Computed values

According to LAK, Li2SnSe3 in Imm2 has an atomic volume of 26.3 Å³ per atom. In experiments on Li2SnSe3 (Cc), the volume is 25.08 Å³/atom (173 K, diffraction).